HSE06+D3 gives lithium trivanadate (space group P21/m) a formation energy from the elements of -2.31 eV atom⁻¹.

PBE predicts that CdCl2-type cobaltous chloride (space group R-3m) has an atomic volume of 24.3 Å^3/atom. Experiment gives it a volume of 21.09 Å³/atom (diffraction).